{"formula": "C6H18I2N2Pd", "sg": "C2/m", "xc": "r²SCAN+rVV10", "remark": "doubtful", "directionally averaged hole effective mass (harmonic mean) [mₑ]": 1.876}
{"formula": "HgCaAs", "sg": "P6_3mc, #186", "case": "at the lattice parameters of CaAuAs", "xc": "HSE06", "D(E) averaged from about 0.2 eV below to about 0.2 eV above EF [states/eV per atom]": 0.318}
{"formula": "PtSe2", "sg": "P6_3/mmc, #194", "xc": "mTASK", "D(E) averaged from about 0.2 eV below to about 0.2 eV above EF [states/eV per atom]": 0.528}
{"formula": "AlPdSr2", "sg": "R3m, #160", "xc": "AM05", "D(E) averaged from about 0.2 eV below to about 0.2 eV above EF [states/eV per atom]": 0.816, "average Fermi velocity [10⁵ m/s]": 4.113}
{"formula": "ReTiTe4", "sg": "Pmmn, #59", "xc": "sX-LDA", "computed band gap [eV]": 0.00}
{"formula": "gamma′-AlNi3", "xc": "PBEsol+DMFT", "maximum long-time d-shell magnetic moment in the paramagnetic phase [μB]": 0.154, "largest instantaneous d-shell magnetic moment [μB]": 0.999, "QP mass enhancement": 1.665}
{"formula": "HfTa3O8", "sg": "I4/mmm, #139", "xc": "r2SCAN", "D(E) averaged from about 0.4 eV below to about 0.4 eV above EF [states/eV per atom]": 0.927}
{"formula": "FeCuO2", "sg": "C2/m, #12", "measured": "b = 3.04 Å (4 K, neutron powder diffraction, on the paper's own axes); FeCuO2 (delafossite, R-3m): density 5.52 g/cm³ (synthetic)", "xc": "PBEsol", "a-axis lattice constant [Å]": 5.284, "length of lattice vector b [Å]": 2.909, "unit-cell edge length c [Å]": 5.959, "mass density [g/cm^3]": 5.755, "average nearest-neighbor distance [Å]": 1.856, "β angle of the conventional unit cell [deg]": 107.5}
{"formula": "RuV7", "sg": "I4/mmm, #139", "xc": "r2SCAN", "average volume per atom [A^3/atom]": 13.2}
{"formula": "LuYO3", "sg": "R-3c, #167", "xc": "SCAN", "E_form [eV/atom]": -3.75}
{"formula": "Cu2Nb5", "sg": "I4/mmm, #139", "xc": "PET-OMat-S (machine-learned potential)", "E_form [eV/atom]": 0.05}
{"formula": "TaCsAs2O8", "sg": "C2/m, #12", "case": "-1% biaxial strain parallel to (010)", "xc": "GLLB-SC", "computed band gap [eV]": 5.85}
{"formula": "InCsBr3", "sg": "R-3, #148", "xc": "r²SCANh", "computed lowest direct bandgap [eV]": 1.888}
{"formula": "CoRuMoSi3", "sg": "Pmm2, #25", "xc": "HSE06", "remark": "doubtful: it includes the strain energy of another functional's geometry", "E_form [eV/atom]": -0.26}
{"formula": "KMgAsO4", "sg": "I-4", "xc": "HSE06", "E_form [eV/atom]": -2.04}
{"formula": "Sc4S3", "sg": "Cmmm, #65", "xc": "PET-OMat-S (machine-learned potential)", "remark": "without LO-TO splitting", "top zone-centre optical mode [1/cm]": 360}